Computed values

hexagonal Ru$_{2}$B$_{3}$ (P6$_{3}$/mmc, hexagonal)
functional: HISS
volume: 9.1 Å³ per atom
experimental value: volume = 9.36 Å³/atom (diffraction)

hexagonal Fe$_{3}$N (triiron nitride) (P6$_{3}$22, hexagonal)
functional: SevenNet-0 (machine-learned potential)
volume: 10.1 Å³ per atom
experimental value: volume = 10.58 Å³/atom (diffraction)

rhombohedral IrRu$_{6}$ (R-3m, rhombohedral)
functional: r²SCAN
volume: 13.6 Å³ per atom

trigonal Pd$_{2}$AuAgSn$_{4}$ (P-3m1, trigonal)
functional: GGA-PBEsol
volume: 21.0 Å³ per atom

hexagonal WSe$_{2}$ (tungsten diselenide) (P-6m2, hexagonal), at 8 GPa
functional: PET-OMAD-S+D3(BJ) (machine-learned potential)
volume: 18.6 Å³ per atom
experimental value: WSe2 (P63/mmc) at ambient pressure: volume = 20.26 Å³/atom (diffraction)

WMoC (Pca21), -1.6% uniaxial strain along [001]
functional: GGA-PBEsol
volume: 12.2 Å³ per atom

cubic Ba$_{2}$MnMoO$_{6}$ (Fm-3m, cubic), at 10 GPa
functional: r²SCAN
volume: 12.8 Å³ per atom
experimental value: Ba2MnMoO6 (Fm-3m) at ambient pressure: volume = 13.62 Å³/atom (diffraction)

trigonal Sn$_{3}$Zr$_{2}$SSe$_{9}$ (P3m1, trigonal), -1.5% axial strain in the [11-20] direction
functional: HSE06+D3
volume: 25.8 Å³ per atom

tetragonal GdSc$_{2}$ZnN (P4/mmm, tetragonal)
functional: mBEEF
volume: 18.9 Å³ per atom

SC16 gallium arsenide, -1% axial strain in the [110] direction
functional: r²SCAN
volume: 21.0 Å³ per atom
experimental value: unstrained GaAs (F-43m): volume = 22.59 Å³/atom (diffraction)

tetragonal LiIn$_{3}$P$_{2}$Te$_{2}$ (P-4m2, tetragonal)
functional: GGA-PBEsol
volume: 28.5 Å³ per atom

B8 beryllium selenide, at 6 GPa
functional: DFT-LDA
volume: 13.4 Å³ per atom

CuAl8 (I4/mmm)
functional: r²SCAN
volume: 15.4 Å³ per atom

orthorhombic MgS (magnesium sulfide) (Cmcm, orthorhombic)
functional: DFT-LDA
volume: 18.9 Å³ per atom
experimental value: MgS (Fm-3m): volume = 17.61 Å³/atom (diffraction)

tetragonal Co$_{2}$Pd$_{2}$GeSi (P4mm, tetragonal)
functional: GGA-PBEsol
volume: 13.4 Å³ per atom

CoPt2Ni9 (P4/mmm)
functional: GGA-PBEsol
volume: 11.2 Å³ per atom

trigonal SrCu$_{2}$GeS$_{4}$ (P3$_{2}$21, trigonal), +4.5% axial strain in the [11-20] direction
functional: HSE
volume: 21.4 Å³ per atom
experimental value: unstrained SrCu2GeS4 (P32): volume = 20.81 Å³/atom (diffraction)

CdNi3O4 (Pm-3n)
functional: r²SCAN
volume: 9.9 Å³ per atom

orthorhombic ordered Mg$_{0.25}$Cd$_{0.75}$O (Pmmm, orthorhombic), +1.5% (001) biaxial strain
functional: r²SCAN
volume: 12.5 Å³ per atom

monoclinic ordered Ag$_{4}$Al$_{1.5}$Ga$_{1.5}$ (Pm, monoclinic), Pm-ordered, unlike-pair fraction 42%
functional: GGA-PBEsol
volume: 16.4 Å³ per atom

ReIr8 (I4/mmm)
functional: r²SCAN
volume: 14.2 Å³ per atom

monoclinic PtCu$_{5}$ (P2/m, monoclinic)
functional: MACE-MPA-0 (machine-learned potential)
volume: 12.8 Å³ per atom

Hf2PtS6 (C2/m), at 6 GPa
functional: r²SCAN+D3(BJ)
volume: 19.1 Å³ per atom

trigonal Ga$_{2}$InPAs$_{2}$ (P3m1, trigonal), -3% (0001) biaxial strain
functional: r²SCAN
volume: 22.7 Å³ per atom